Computed values

crystal; space group; case; theory; remark; calculated band gap [eV]; experiment
InGaAlAs3; Pmm2; on the lattice of InGaAlSb3; PBEsol; -; 0.00; -
AgCuHgI₄; P222, orthorhombic; (100) in-plane biaxial strain of +1.6%; r²SCAN+D4; -; 0.72; -
rutile-type zirconia; P4₂/mnm, tetragonal; (001) in-plane biaxial strain of +1.2%; HSE06; -; 5.21; unstrained ZrO2 (phase not stated): band gap = 5.8 eV (indirect)
ZrNb₂MoN₄; Cm, monoclinic; (100) in-plane biaxial strain of +2%; LAK; -; 0.00; -
WMoSe4; P-6m2; -; B3PW91; -; 1.71; Mo0.5W0.5Se2 (monolayer, P63/mmc): optical gap = 1.65 eV (monolayer, 12 K, photoluminescence)
Sr₃HfTi₂O₉; P4/mmm, tetragonal; pressure: 7.5 GPa; r2SCAN; -; 2.35; -
lithium bismuthate; R3c, rhombohedral; pressure: 12 GPa; optB88-vdW; -; 1.10; LiBiO3 (Pccn) at ambient pressure: optical gap = 1.7 eV (diffuse reflectance)
GaCdInO4; R3m; at 7.5 GPa; r2SCAN; -; 1.36; -
MgZn₃O₄; C2/m, monoclinic; -; B3LYP; -; 4.01; Mg0.25Zn0.75O (alloy, wurtzite, P63mc): band gap = 3.8 eV (film, 300 K, optical absorption)
HfZrN; Cmmm, orthorhombic; +2% [010] uniaxial strain; optB86b-vdW; -; 0.00; -
BiSbSTe₂; -; ultrathin sheet, strained +0.5% along both in-plane axes; HSE06; doubtful: the k-points may have missed a band edge, or a crossing of bands; 1.16; -
SnSSe; P3m1, trigonal; at the lattice parameters of GeSSe; HSE06+D3(BJ); -; 0.91; SnSSe (alloy, P-3m1): band gap = 1.59 eV (nanostructure, diffuse reflectance)
Mg₂OsH₆; Fm3̄m, cubic; -; HSE06@PBE; -; 4.62; -
wurtzite cadmium sulfide; P6₃mc, hexagonal; -; HSE06@PBE; -; 2.11; band gap = 2.42 eV
WMo3S8; Imm2; +2.4% biaxial strain in the (010) plane; r2SCAN; -; 0.63; -
cubic BaSnO3; Pm-3m; -; HSE06; -; 2.48; band gap = 3.1 eV (perovskite)
W₃MoGeSi₇; Pm, monoclinic; (010) in-plane biaxial strain of -1%; PBEsol; -; 0.00; -
InGaN2; P3m1; on the lattice of InAlN2; GW (G₀W₀@PBE); -; 1.05; In0.5Ga0.5N (alloy, wurtzite, P63mc): band gap = 1.75 eV (film, 295 K, optical absorption)
Au₂NiSn; Fm3̄m, cubic; -; r2SCAN; -; 0.00; -
Pb₃ZrTi₂O₉; Pmm2, orthorhombic; -; r²SCAN+rVV10; -; 2.42; -
HfSn₃O₈; Cmmm, orthorhombic; -; LDA; -; 1.49; -
AuFeSe2; Amm2; -; PBE; -; 0.00; -
LiSrLaZr₃O₉; P3m1, trigonal; -; PBE; -; 3.35; -
Sb₂CoNiO₆; P4mm, tetragonal; -; HSE06; -; 0.00; -